Computed values

formula	space group	method	bulk modulus K [GPa]	experimental value
C40 TiSi2	-	r2SCAN	151	TiSi2 (Fddd): bulk modulus = 148.9 GPa (single crystal, Hill average of Nakamura's measured elastic constants)
SrTm7Ta8C16	P-1	r2SCAN	218	-
trigonal ZnMnTeO6	P-31c	r2SCAN	152	-
15R-ZnS	-	r2SCAN	78	ZnS (cubic, F-43m): bulk modulus = 77.1 GPa
orthorhombic In5P3Te3	Pmm2	r2SCAN+rVV10	46	-
rhombohedral GaSiSe	R-3m	PBEsol	28	-
monoclinic HfSn9O20	C2/m	r2SCAN	209	-
monoclinic Na2NiSiO4	Pc	r2SCAN+U	85	-
orthorhombic Dy3Co3Zn	Cmcm	r2SCAN+rVV10	90	-
orthorhombic Sc3TcGa2	Cmmm	r2SCAN	101	-
monoclinic Cd(VO)2(PO4)2	P21/c	r2SCAN+U	98	-
monoclinic Sm2W3Si4	P21/c	r2SCAN	170	-
orthorhombic YIrCu	Imma	r2SCAN+rVV10	159	-
hexagonal Zr5SiSb3	P63/mcm	r2SCAN+rVV10	125	-
alpha-NaFeO2	R-3m	r2SCAN+U	128	-
cubic Mg6Cu16Si7	Fm-3m	r2SCAN	123	-